Computed values

According to DFT-LDA, half-Heusler lithium zinc phosphide has a heat of formation of -0.6 eV per atom.
At the HSE06 hybrid DFT level, Cs<sub>2</sub>MgGe<sub>3</sub>Se<sub>8</sub> (P2<sub>1</sub>2<sub>1</sub>2<sub>1</sub>) shows a heat of formation of -0.8 eV per atom.
At the DFT-LDA level, PtS (P42/mmc) shows a heat of formation of -0.5 eV per atom. As measured, it has a formation enthalpy of -81.6 kJ/mol (cooperite).
According to DFT-LDA, Na<sub>3</sub>Sn<sub>2</sub>ClF<sub>6</sub> (R-3c) has a heat of formation of -2.5 eV per atom.
At the r2SCAN meta-GGA level, magnetoplumbite (lead hexaferrite) shows a heat of formation of -1.6 eV per atom.
According to HSE06 hybrid DFT, BaZnOS (Cmcm) has a heat of formation of -1.9 eV per atom.
At the PBE0 level, tetragonal trinickel phosphide shows a heat of formation of -0.5 eV per atom. In experiments on Ni3P (I-4), the formation enthalpy is -200.2 kJ/mol (298 K, relative to white phosphorus).
According to MS2, tin(IV) fluoride (SnF<sub>4</sub>) (I4/mmm) has a heat of formation of -2.3 eV per atom. As measured, it has a formation enthalpy of -1188 kJ/mol (298.15 K).
According to optB86b-vdW, Sr2Co2O5 (Ima2) has a heat of formation of -2.0 eV per atom.
At the optB86b-vdW level, thorium monosilicide (ThSi) (Pnma) shows a heat of formation of -0.7 eV per atom. In experiments on it, the formation enthalpy is -126 kJ/mol (298 K).
According to r2SCAN+rVV10, LuIr<sub>2</sub> (Fd-3m) has a heat of formation of -0.9 eV per atom.
At the r2SCAN+U level, kagome-staircase nickel orthovanadate shows a heat of formation of -1.9 eV per atom.
At the DFT (PBEsol) level, lacunar spinel GaV<sub>4</sub>S<sub>8</sub> (F-43m) shows a heat of formation of -1.0 eV per atom.
According to r2SCAN+D4, CaGeO3 perovskite (Pnma) has a heat of formation of -2.5 eV per atom. In the lab, CaGeO3 (P-1) shows a formation enthalpy of -1280 kJ/mol (298 K, thermochemical tables).
According to vdW-DF-cx, CsNO3 (P31) has a heat of formation of -1.1 eV per atom. Experimentally, it has a formation enthalpy of -506.1 kJ/mol (298.15 K, National Bureau of Standards evaluation of thermochemical measurements).
According to vdW-DF2, BaSn2S5 (Pccn) has a heat of formation of -0.9 eV per atom.